Computed values

formula & space group & case & experiment & theory & remark & calculated bandgap energy [eV] \\
\hline
Bi5SbTe9 & - & sheet & - & HSE06 & - & 1.2 \\
Ba6SnSiO10 & No. 121 & - & - & PBEsol & - & 1.9 \\
spinel CdGa2O4 & Fd-3m & - & band gap = 3.5 eV (powder, diffuse reflectance) & LDA & - & 1.5 \\
InGaAl2P4(11-20) surface & No. 156 & 3.9 Å film & - & PBE & - & 2.1 \\
InAl3N4(010) surface & No. 8 & 8.0 Å film & - & HSE06@PBE & - & 2.8 \\
bct Si & No. 139 & - & Si (crystalline, Fd-3m): band gap = 1.1 eV & LDA & doubtful: the gap is so narrow that the bands may be crossed or inverted & 0.1 \\
IrCuAl2 & No. 123 & - & - & PBE & - & 0.0 \\
K & - & (001) slab, about 8 Å thick, with Pb for the outermost K & - & PBEsol & - & 0.0 \\